First-principles data

With HSE06, we obtain for cubic TiPtCuGa in No. 216 a calculated energy gap of 0.00 eV.

In the lab, Sc2O3 (Ia-3) shows a band gap of 6.0 eV (approximate). Calculations on cubic Sc2O3 in No. 206 with HSE06 yield a calculated energy gap of 5.69 eV.

With r2SCAN, we obtain for tetragonal WPt4Cu3 in No. 139 a calculated energy gap of 0.00 eV.

With HSE06, we obtain for monoclinic K3PrPm2O6 in No. 12 (remark: 4f levels left out) a calculated energy gap of 5.16 eV.

Calculations on trigonal TlMn3S6 in No. 164 with HSE06 yield a calculated energy gap of 0.00 eV.

With HSE06, we obtain for trigonal NaTiIO6 in No. 163 a calculated energy gap of 3.87 eV.

With r2SCAN, we obtain for Co5Ir in Cmmm a calculated energy gap of 0.00 eV.

Calculations on tetragonal Ba2Pd3SnSb4 in No. 115 with HSE06 yield a calculated energy gap of 0.00 eV.

As measured, SnB2O3F2 (P31m) has a band gap of 5.1 eV (powder, UV-vis reflectance). Calculations on trigonal SnB2O3F2 in No. 157 with GW (G0W0@r²SCAN) yield a calculated energy gap of 7.27 eV.

With HSE06, we obtain for monoclinic C8H24Br2N4 in No. 14 a calculated energy gap of 6.22 eV.

Calculations on tetragonal TaMoN in No. 129 with HSE06 yield a calculated energy gap of 0.00 eV.

With HSE06, we obtain for trigonal BaNbV2O8 in No. 164 a calculated energy gap of 0.00 eV.